Benchmark for Cd(C5H3O2N2)(N3) (P21/c)

Volume
- calculated, r2SCAN+rVV10: 11.5 Å³/atom
- calculated, r2SCAN+D4: 11.73 Å³/atom
- calculated, r2SCAN meta-GGA: 12.24 Å³/atom
- measured: 11.88 Å³/atom (293 K, diffraction)